First-principles data

The (11-20) surface plane of ordered In0.2Ga0.6Al0.2P (space group R3m) (7.8 Å film) was studied in r²SCAN, where its IP equals 5.7 eV.

Within GGA-PBE, Cs4Ag2SbBi (space group Amm2) is found to have a heat of formation of -0.4 eV atom⁻¹.

beryllium (space group P63/mmc) was studied in r²SCAN, where its mean density of states in a window of roughly ±0.4 eV centred on EF equals 0.062 states/eV per atom.

The (10-10) surface of PdNi2 (space group P-3m1) (11.4 Å film) was studied in r²SCAN, where its mean density of states in a window of roughly ±0.2 eV centred on EF equals 0.954 states/eV per atom, its near-EF spin polarization equals -68.06 % and its largest atomic spin magnetic moment equals 0.932 Bohr magnetons.

Within DFT-LDA, the (100) surface of RuNiGe2 (space group Pmn21) (7.9 Å film) is found to have a workfunction of 4.9 eV.

Within HSE03, Zn6Te5Se (space group P31m) is found to have a calculated largest gap near EF of 1.873 eV and a calculated energy gap between occupied and unoccupied states of 1.873 eV.

Within AM05, neutral lead on the cadmium site in PbCdTe2 (space group R-3m) (28-atom cell) (remark: doubtful) is found to have a mean density of states in a window of roughly ±0.4 eV centred on EF of 0.123 states/eV per atom.

Within MACE-MPA-0 (machine-learned potential), a neutral missing indium atom (next to 3 In and 3 Te) in tetraindium tritelluride (space group R-3m) (28-atom cell, In-rich) is found to have a formation enthalpy of 0.5 eV.

Neutral titanium on the hafnium site in Hf2TiS6 (space group P-3m1) (36-atom cell, from the pure elements) was studied in SevenNet-l3i5+D3(BJ) (machine-learned potential), where its formation enthalpy equals 1.0 eV.

Within GGA-PBE, silicon dioxide (space group I41/amd) is found to have a calculated band gap of 6.1 eV. Experimentally, SiO2 (amorphous, fused silica) has a band gap of 9.0 eV (298 K).

ordered Al0.5In0.5GaO3 (space group R3) was studied in GGA-PBEsol, where its polycrystalline transverse sound velocity equals 3.883 km/s and its elastic Debye temperature θD equals 597.9 K.

ZrSiC2 (space group R3m) was studied in GGA-PBEsol (remark: without LO-TO splitting), where its ω_max(Γ) equals 764 1/cm.

Within GGA-PBEsol, Ru2IrNiSi8 (space group P2/m) is found to have a heat of formation of -0.4 eV atom⁻¹.

Within GGA-PBE, titanium (space group P6/mmm) is found to have a unit-cell edge length a of 4.572 angstrom, a length of lattice vector c of 2.827 angstrom, a ρ of 4.659 g/cm³, an average nearest-neighbor distance of 2.702 angstrom and a smallest interatomic separation of 2.640 angstrom. As measured, Ti (P6/mmm) has a = 4.613, c = 2.825 Å (5.7 K, X-ray diffraction). As measured, Ti (α, hexagonal, P63/mmc) has a density of 4.5 g/cm³.

Within GGA-PBE, the (110) surface of KTlI2 (space group P4/mmm) (9.2 Å film) is found to have an IP of 5.2 eV.

Within SevenNet-0 (machine-learned potential), Sr2Pt3O8 (space group R-3m) is found to have a bulk modulus of 123 GPa.

Within rev-vdW-DF2, a sheet of CdPbO2 (space group P4mm) (1 layer) is found to have an average nearest-neighbor distance of 2.248 angstrom, a thickness between the outermost atoms of 1.750 angstrom and a unit-cell edge length a of 4.215 angstrom.

The (10-10) surface of wurtzite AlAs (space group P63mc) (10.3 Å film) was studied in DFT-LDA (remark: doubtful: the k-points may have missed a band edge, or a crossing of bands), where its electron affinity χ equals 4.0 eV. As measured, AlAs (zincblende, F-43m) has an electron affinity of 3.5 eV (298 K).

Within PW91, a neutral missing scandium atom (site 1 of 2) in ordered ScZnIn0.5Ga0.5O4 (space group Cm) (28-atom cell) is found to have a M_tot per cell of 3 Bohr magnetons and a largest atomic spin magnetic moment of 0.631 Bohr magnetons.

Within GGA-PBEsol, the (11-20) surface of AuAg3 (space group R-3m) (5.8 Å film) is found to have a workfunction of 4.5 eV.

The (11-20) surface of MgCdS2 (space group P3m1) (4.1 Å film) was studied in GGA-PBE, where its surface energy equals 0.4 J/m^2.

Within DFT-LDA, a free-standing 2D crystal of BiSbTe3 (under +3% of biaxial strain in its plane) is found to have a unit-cell edge length a of 4.391 angstrom and a thickness between the outermost atoms of 7.111 angstrom.

Within GGA-PBEsol, HfZrTiGeO8 (space group I-4) is found to have a volume of 10 Å^3/atom.

ScHfZr2N (space group Cmc21) was studied in GGA-PBEsol, where its heat of formation equals -0.8 eV atom⁻¹.